Q: What does PBEsol give for NbTiC (P4/nmm) (remark: doubtful)?
A: The phonon resistivity ρ$_{ph}$ perpendicular to c at T = 300 K is 26.09 μΩ-cm.

Task: estimate the PBEsol result for titanium tantalum nitride (TiTa$_{3}$N$_{4}$) (P$\bar{6}$m2) (on the lattice of TiMo3N4).
Answer: phonon resistivity ρ$_{ph}$ perpendicular to c at T = 300 K 19.68 μΩ-cm, ρ$_{ph}$(300 K) along c 208.2 μΩ-cm, dimensionless electron–phonon coupling λ$_{el}$-ph 0.400 and electron mean free path λ (300 K) 6.790 nm

Task: estimate the r2SCAN result for magnesium hafnium carbide (MgHf$_{2}$C) (P6$_{3}$/mmc).
Answer: phonon resistivity ρ$_{ph}$ perpendicular to c at T = 300 K 14.84 μΩ-cm, ρ$_{ph}$(300 K) along c 60.50 μΩ-cm, dimensionless electron–phonon coupling λ$_{el}$-ph 0.270 and electron mean free path λ (300 K) 8.419 nm

Q: What does r2SCAN give for the Hf-Ga-Al compound HfGaAl (P4/nmm)?
A: The phonon resistivity ρ$_{ph}$ perpendicular to c at T = 300 K is 24.35 μΩ-cm, the ρ$_{ph}$(300 K) along c is 19.71 μΩ-cm, the dimensionless electron–phonon coupling λ$_{el}$-ph is 0.321 and the electron mean free path λ (300 K) is 8.714 nm.

Q: What does r2SCAN give for Ga$_{2}$NAs (R3m)?
A: The phonon resistivity ρ$_{ph}$ perpendicular to c at T = 300 K is 40.84 μΩ-cm, the ρ$_{ph}$(300 K) along c is 80.20 μΩ-cm, the dimensionless electron–phonon coupling λ$_{el}$-ph is 0.233 and the electron mean free path λ (300 K) is 14.19 nm.

Q: What does r2SCAN give for the Y-Ag compound Y$_{5}$Ag (P4/mmm)?
A: The phonon resistivity ρ$_{ph}$ perpendicular to c at T = 300 K is 76.24 μΩ-cm, the ρ$_{ph}$(300 K) along c is 218.8 μΩ-cm, the dimensionless electron–phonon coupling λ$_{el}$-ph is 1.033 and the electron mean free path λ (300 K) is 1.715 nm.

Q: What does r2SCAN give for W$_{2}$Ti$_{2}$CN (I$\bar{4}$m2) (remark: doubtful)?
A: The phonon resistivity ρ$_{ph}$ perpendicular to c at T = 300 K is 144.9 μΩ-cm, the ρ$_{ph}$(300 K) along c is 276.1 μΩ-cm, the dimensionless electron–phonon coupling λ$_{el}$-ph is 1.416 and the electron mean free path λ (300 K) is 1.043 nm.

Q: What does r2SCAN give for the Mg-Pd-Zn compound Mg$_{2}$Pd$_{3}$Zn (P4/mmm)?
A: The phonon resistivity ρ$_{ph}$ perpendicular to c at T = 300 K is 4.838 μΩ-cm, the ρ$_{ph}$(300 K) along c is 3.279 μΩ-cm, the dimensionless electron–phonon coupling λ$_{el}$-ph is 0.163 and the electron mean free path λ (300 K) is 32.62 nm.

Task: estimate the r2SCAN result for Hf3IrAl3Si2 (P-62m).
Answer: phonon resistivity ρ$_{ph}$ perpendicular to c at T = 300 K 109.6 μΩ-cm, ρ$_{ph}$(300 K) along c 211.2 μΩ-cm, dimensionless electron–phonon coupling λ$_{el}$-ph 1.177 and electron mean free path λ (300 K) 2.328 nm

Q: What does r2SCAN give for Rh3Cu (P4/mmm)?
A: The phonon resistivity ρ$_{ph}$ perpendicular to c at T = 300 K is 6.073 μΩ-cm, the ρ$_{ph}$(300 K) along c is 7.636 μΩ-cm, the dimensionless electron–phonon coupling λ$_{el}$-ph is 0.227 and the electron mean free path λ (300 K) is 10.50 nm.

Q: What does PBEsol give for AlB$_{2}$P$_{3}$ (P3m1) (at 5 GPa) (remark: doubtful)?
A: The phonon resistivity ρ$_{ph}$ perpendicular to c at T = 300 K is 85.16 μΩ-cm, the ρ$_{ph}$(300 K) along c is 142.2 μΩ-cm, the dimensionless electron–phonon coupling λ$_{el}$-ph is 0.343 and the electron mean free path λ (300 K) is 5.987 nm.

Task: estimate the r2SCAN result for SrIn2 (P4/nmm).
Answer: phonon resistivity ρ$_{ph}$ perpendicular to c at T = 300 K 18.87 μΩ-cm, ρ$_{ph}$(300 K) along c 399.0 μΩ-cm, dimensionless electron–phonon coupling λ$_{el}$-ph 0.238 and electron mean free path λ (300 K) 13.24 nm

Task: estimate the r2SCAN result for zirconium titanium zinc silicide (ZrTiZn$_{2}$Si$_{4}$) (P4mm).
Answer: phonon resistivity ρ$_{ph}$ perpendicular to c at T = 300 K 33.50 μΩ-cm, ρ$_{ph}$(300 K) along c 94.27 μΩ-cm, dimensionless electron–phonon coupling λ$_{el}$-ph 0.260 and electron mean free path λ (300 K) 7.857 nm

Task: estimate the PBEsol result for Ti6O (P-31m).
Answer: phonon resistivity ρ$_{ph}$ perpendicular to c at T = 300 K 95.91 μΩ-cm, ρ$_{ph}$(300 K) along c 36.55 μΩ-cm, dimensionless electron–phonon coupling λ$_{el}$-ph 0.359 and electron mean free path λ (300 K) 3.193 nm

Q: What does r2SCAN give for Ti3W3Au2 (R32) (remark: doubtful)?
A: The phonon resistivity ρ$_{ph}$ perpendicular to c at T = 300 K is 175.3 μΩ-cm, the ρ$_{ph}$(300 K) along c is 151.7 μΩ-cm, the dimensionless electron–phonon coupling λ$_{el}$-ph is 1.229 and the electron mean free path λ (300 K) is 1.113 nm.

When Nb2C (hcp, P63/mmc) is measured, the resistivity is 65 μΩ cm (298 K).
Task: estimate the PBEsol result for diniobium carbide (Nb$_{2}$C) (P$\bar{3}$m1).
Answer: phonon resistivity ρ$_{ph}$ perpendicular to c at T = 300 K 35.98 μΩ-cm, ρ$_{ph}$(300 K) along c 33.95 μΩ-cm, dimensionless electron–phonon coupling λ$_{el}$-ph 0.414 and electron mean free path λ (300 K) 6.969 nm

Task: estimate the r2SCAN result for yttrium rhodium platinum boride (YRh$_{2}$PtB) (P4/mmm) (remark: doubtful).
Answer: phonon resistivity ρ$_{ph}$ perpendicular to c at T = 300 K 11.68 μΩ-cm, ρ$_{ph}$(300 K) along c 28.03 μΩ-cm, dimensionless electron–phonon coupling λ$_{el}$-ph 0.050 and electron mean free path λ (300 K) 112.7 nm

When TaGeSi (P6222) is measured, the resistivity is 60 μΩ cm (298 K).
Task: estimate the PBEsol result for TaGeSi (P4/mmm).
Answer: phonon resistivity ρ$_{ph}$ perpendicular to c at T = 300 K 9.695 μΩ-cm, ρ$_{ph}$(300 K) along c 13.98 μΩ-cm, dimensionless electron–phonon coupling λ$_{el}$-ph 0.273 and electron mean free path λ (300 K) 13.22 nm

When unstrained AuPd (alloy, Fm-3m) is measured, the resistivity is 23.53 μΩ cm (293 K, recommended value from a critical evaluation of measurements).
Task: estimate the PBEsol result for the Au-Pd compound AuPd (I4$_{1}$/amd) (on the lattice of PtPd).
Answer: phonon resistivity ρ$_{ph}$ perpendicular to c at T = 300 K 3.388 μΩ-cm, ρ$_{ph}$(300 K) along c 3.889 μΩ-cm, dimensionless electron–phonon coupling λ$_{el}$-ph 0.105 and electron mean free path λ (300 K) 39.16 nm

Q: What does PBEsol give for PtZnAg2 (P-6m2) (on the lattice of PtAuAg2)?
A: The phonon resistivity ρ$_{ph}$ perpendicular to c at T = 300 K is 5.546 μΩ-cm, the ρ$_{ph}$(300 K) along c is 10.03 μΩ-cm, the dimensionless electron–phonon coupling λ$_{el}$-ph is 0.276 and the electron mean free path λ (300 K) is 15.87 nm.

Q: What does r2SCAN give for LaPdGeC (P4/nmm)?
A: The phonon resistivity ρ$_{ph}$ perpendicular to c at T = 300 K is 47.54 μΩ-cm, the ρ$_{ph}$(300 K) along c is 44.85 μΩ-cm, the dimensionless electron–phonon coupling λ$_{el}$-ph is 0.613 and the electron mean free path λ (300 K) is 4.798 nm.

Q: What does r2SCAN give for titanium vanadium aluminum nitride (TiVAlN) (P$\bar{6}$m2) (on the lattice of TiTaAlN)?
A: The phonon resistivity ρ$_{ph}$ perpendicular to c at T = 300 K is 54.61 μΩ-cm, the ρ$_{ph}$(300 K) along c is 136.3 μΩ-cm, the dimensionless electron–phonon coupling λ$_{el}$-ph is 0.598 and the electron mean free path λ (300 K) is 2.431 nm.

Task: estimate the r2SCAN result for the Ti-Ta-Re compound Ti$_{2}$TaRe$_{3}$ (P3m1).
Answer: phonon resistivity ρ$_{ph}$ perpendicular to c at T = 300 K 15.25 μΩ-cm, ρ$_{ph}$(300 K) along c 16.19 μΩ-cm, dimensionless electron–phonon coupling λ$_{el}$-ph 0.327 and electron mean free path λ (300 K) 8.252 nm

Q: What does PBEsol give for the Ta-Ni-Ga compound TaNiGa (P$\bar{6}$2m) (remark: doubtful)?
A: The phonon resistivity ρ$_{ph}$ perpendicular to c at T = 300 K is 322.3 μΩ-cm, the ρ$_{ph}$(300 K) along c is 158.8 μΩ-cm, the dimensionless electron–phonon coupling λ$_{el}$-ph is 0.702 and the electron mean free path λ (300 K) is 2.360 nm.